Computed values

compound, symmetry, system, functional, remark, V/N [Å^3/atom], measured
V2MoRu3Si3, Amm2, -, DFT-r2SCAN, -, 14, -
InGa2As3, Imm2, -, GFN1-xTB (tight binding), -, 24, -
K2AgFeF6, #225, -2% axial strain in the [111] direction, DFT-PBE, not the ground state, 17, -
Ta9Re4Co, P63/mmc, -, DFT-PBE, -, 17, -
NiAuIn2, #10, -0.75% biaxial strain parallel to (100), PET-OMat-S (machine-learned potential), -, 20, -
Fe2Co3Ni, #156, +3% biaxial strain parallel to (11-20), EAM (force field), -, 12, -
ZnSnSe2, #187, -, rev-vdW-DF2, -, 31, -
rock-salt LaN, Fm-3m, +1% biaxial strain in the (001) plane, MACE-MPA-0 (machine-learned potential), -, 19, unstrained LaN (Fm-3m): volume 18.62 Å³/atom (diffraction)
Ta2NbMoC4, #8, +1.6% biaxial strain parallel to (001), PET-OMAD-S (machine-learned potential), -, 11, -
TiO2, P3221, +0.75% biaxial strain in the (0001) plane, GFN1-xTB (tight binding), -, 17, unstrained TiO2 (P42/mnm): volume 10.39 Å³/atom (diffraction)
t-HfO2, -, -1% axial strain in the [001] direction, PET-OMAD-S (machine-learned potential), -, 11, unstrained HfO2 (P21/c): volume 11.53 Å³/atom (diffraction)
InS, #58, -, DFT-PBE, -, 26, volume 23.29 Å³/atom (diffraction)